DFT results

optB88-vdW run on Mn4Pt2CuAg [C222, #21] finished: density of states within about 0.2 eV of the Fermi energy = 0.431 states/eV per atom, spin polarisation near the Fermi level = -4.21 %, maximum local spin moment = 3.728 μ_B
vdW-DF-cx run on Cu3Au-type Pt3Sn, -2% uniaxial strain parallel to [111] finished: density of states within about 0.2 eV of the Fermi energy = 0.311 states/eV per atom, average vF = 2.980 10⁵ m/s, strain energy = 4.282 meV/atom, longitudinal stress in uniaxial tension (+) or compression (−) = -4.466 GPa
LDA (VWN) run on LaZr2Ru2 [I4/mmm, #139] (remark: doubtful) finished: density of states within about 0.2 eV of the Fermi energy = 0.920 states/eV per atom
BLYP run on ZrIr6Al [P4/mmm, #123], -1% uniaxial strain parallel to [001] finished: density of states within about 0.2 eV of the Fermi energy = 0.834 states/eV per atom
SG4 run on ZrPd5Ga [P4/mmm, #123] finished: density of states within about 0.2 eV of the Fermi energy = 0.177 states/eV per atom, Hill shear modulus = 74.31 GPa, modulus of elasticity (Hill average) = 195.4 GPa, C11 = 253.1 GPa, C12 = 140.1 GPa, C13 = 136.7 GPa
HSE06 run on Sr6Ga2O [Fm-3m, #225] finished: density of states within about 0.2 eV of the Fermi energy = 1.033 states/eV per atom, C11 = 20.39 GPa, C12 = 30.60 GPa, C44 = 22.61 GPa
r²SCAN run on Ti3Rh2Cu2Al [Pmm2, #25], (001)-plane biaxial strain: +2.4%, cell clamped out of plane finished: density of states within about 0.2 eV of the Fermi energy = 0.865 states/eV per atom, half-trace of the in-plane stress tensor (compression negative) = 6.409 GPa
vdW-DF-cx run on ZrSeTe [C2/m, #12], under uniaxial strain of +1.6% in the [010] direction, other dimensions fixed finished: density of states within about 0.2 eV of the Fermi energy = 0.109 states/eV per atom
r2SCAN+SOC run on Ti4CdSiC2 [P-6m2, #187], same cell size and shape as Ti4InSiC2 finished: density of states within about 0.2 eV of the Fermi energy = 0.400 states/eV per atom
PBEsol run on Fe3Ge [Pm-3m] finished: density of states within about 0.2 eV of the Fermi energy = 0.771 states/eV per atom, average vF = 2.393 10⁵ m/s, spin polarisation near the Fermi level = -65.52 %, maximum local spin moment = 2.107 μ_B; vs experiment: ordered moment 2.2 μB (for Fe, by magnetisation measurements)
PBEsol run on Mo3Re5 [P4/mmm], on the lattice of Mo3Cr5 finished: density of states within about 0.2 eV of the Fermi energy = 0.770 states/eV per atom
WC run on LiLaPd [P-62m], on the lattice of MgLaPd finished: density of states within about 0.2 eV of the Fermi energy = 0.635 states/eV per atom
HSE06 run on Al3Se2 [R-3m, #166] finished: density of states within about 0.2 eV of the Fermi energy = 0.238 states/eV per atom
PBEsol run on LaY2Co4Ga2 [C2/m, #12], under uniaxial strain of +2.25% in the [001] direction, other dimensions fixed finished: density of states within about 0.2 eV of the Fermi energy = 0.926 states/eV per atom, spin polarisation near the Fermi level = -9.47 %, maximum local spin moment = 0.497 μ_B, strain energy = 3.738 meV/atom, longitudinal stress in uniaxial tension (+) or compression (−) = 3.173 GPa
r²SCAN run on TiV2N [P4/nmm, #129] finished: density of states within about 0.2 eV of the Fermi energy = 0.715 states/eV per atom, Hill shear modulus = 79.41 GPa, modulus of elasticity (Hill average) = 213.3 GPa, C11 = 356.3 GPa, C12 = 174.4 GPa, C13 = 150.8 GPa
PBEsol run on IrCo [Pm-3m, #221] (remark: not the ground state) finished: density of states within about 0.2 eV of the Fermi energy = 2.000 states/eV per atom, average vF = 2.647 10⁵ m/s, spin polarisation near the Fermi level = -29.07 %, C11 = 144.3 GPa, C12 = 337.7 GPa, C44 = 218.6 GPa
r2SCAN+rVV10 run on Y4AgAuZn2 [Pmm2, #25] finished: density of states within about 0.2 eV of the Fermi energy = 0.631 states/eV per atom
MS0 run on NbMoInC [P-3m1, #164] finished: density of states within about 0.2 eV of the Fermi energy = 0.496 states/eV per atom
MGGAC run on Na3CrO4 [I-42m, #121] finished: density of states within about 0.2 eV of the Fermi energy = 0.188 states/eV per atom, spin polarisation near the Fermi level = 100 %, maximum local spin moment = 0.947 μ_B
mBEEF run on Nb4W2Mo3 [P-3m1, #164], (0001) plane strained biaxially by -1% (remark: doubtful) finished: density of states within about 0.2 eV of the Fermi energy = 0.545 states/eV per atom
BLYP run on Zr2PtNi3In2 [P-4m2] finished: density of states within about 0.2 eV of the Fermi energy = 0.782 states/eV per atom
rev-vdW-DF2 run on Ge3S4Te2 [P3m1, #156], (0001) plane strained biaxially by +0.5% finished: density of states within about 0.2 eV of the Fermi energy = 0.467 states/eV per atom, strain energy = 0.501 meV/atom, half-trace of the in-plane stress tensor (compression negative) = 0.717 GPa
r2SCAN-L run on Pd4Cu3Ge [I4/mmm, #139], (001) plane strained biaxially by +2.4% finished: density of states within about 0.2 eV of the Fermi energy = 0.330 states/eV per atom
r²SCAN run on Mn2CoPt2Fe3 [Amm2, #38] finished: density of states within about 0.2 eV of the Fermi energy = 0.340 states/eV per atom, spin polarisation near the Fermi level = -18.25 %, maximum local spin moment = 3.741 μ_B
HSE12 run on Co2Sn3Pb [Fmm2, #42], same cell size and shape as Rh2Sn3Pb finished: density of states within about 0.2 eV of the Fermi energy = 0.365 states/eV per atom
mTASK run on Hg4SeS3 [Cmmm] finished: density of states within about 0.2 eV of the Fermi energy = 0.416 states/eV per atom
MS0 run on Ta2NbW2V4 [C2/m, #12] finished: density of states within about 0.2 eV of the Fermi energy = 1.298 states/eV per atom
r2SCAN+rVV10 run on Ti2ZrSe5Te [P3m1, #156] finished: density of states within about 0.2 eV of the Fermi energy = 0.216 states/eV per atom
PBEsol+SOC run on Mn2Rh3Bi [P-3m1] finished: density of states within about 0.2 eV of the Fermi energy = 0.632 states/eV per atom, maximum local spin moment = 3.736 μ_B, largest single-atom μ_orb (magnitude) = 0.022 μ_B
BEEF-vdW run on HfZrNi2Au [Cmmm, #65], (001) plane strained biaxially by +2% (remark: doubtful) finished: density of states within about 0.2 eV of the Fermi energy = 0.678 states/eV per atom
r2SCAN+rVV10 run on RhGe (rhodium monogermanide) [Pnma, #62], under +0.75% shear between [010] and [001] finished: density of states within about 0.2 eV of the Fermi energy = 0.442 states/eV per atom, strain energy = 0.224 meV/atom, shear stress = 0.635 GPa
optB86b-vdW run on Ru3Al2Si [Cmmm], +4.5% biaxial strain in the (100) plane, other dimensions held finished: density of states within about 0.2 eV of the Fermi energy = 0.654 states/eV per atom